Computed values

Formula; Symmetry; System; experimental value; Theory; Result
TiTaSi; Fddd; -; -; DFT-r2SCAN; "plasma energy in r2SCAN 3.25 eV; resistivity at 300 K of a square wire 8 nm wide in r2SCAN 37.5 μΩ cm; phonon-limited resistivity at 77 K by Ziman's formula in r2SCAN 5.38 μΩ cm; Drude lifetime of the electrons at 300 K in r2SCAN 11.3 fs; rise of the phonon-limited resistivity with temperature at 300 K 0.378 % per K; ratio of the highest to the lowest resistivity by direction in r2SCAN 3.37"
HfSnO4; P2/c; temperature: 300; -; Boltzmann equation in r²SCAN; "mean lattice thermal conductivity in r2SCAN at 300 K 16.0 W/(m K); lattice thermal conductivity in its worst direction at 300 K by the Boltzmann equation in r2SCAN 12.68 W/(m K); ratio of the best direction's lattice thermal conductivity to the worst's at 300 K by the Boltzmann equation in r2SCAN 1.44; mean width of the phonons, as a share of their frequency, at 300 K by the Boltzmann equation in r2SCAN 1.09 %; share of the lattice thermal conductivity that is tunnelling between modes at 300 K by the Boltzmann equation in r2SCAN 1.91 %"
orthorhombic Zn₅Te₄Se; Imm2; -; -; DD-RSH-CAM with spin-orbit coupling; theoretical band gap 2.31 eV
Rh4Pd2In2C; I4/mmm; -; -; DFT-r2SCAN; "density 11.05 g/cm³; energy above competing phases 58 meV/atom; cohesive energy 4.97 eV/atom; states at Fermi level 0.87 per eV per atom"
monoclinic Cu₅V₂O₁₀; P2₁/c; -; Cu5V2O10 (P21/c): band gap = 2.03 eV (film, spectroscopic ellipsometry); r²SCAN+U; theoretical band gap 1.45 eV
Sc3As2Se; Immm; (010) surface; -; DFT-r2SCAN; surface energy 0.67 J/m²
Hf2N2S; Immm; -; -; DFT-r2SCAN; "shear modulus 72 GPa; Young's modulus 184 GPa"
orthorhombic Rb₂PbO₃; Cmc2₁; -; -; DD-r²SCANH with spin-orbit coupling; excess of the least direct gap over the band gap by DD-r2SCANH 0.01 eV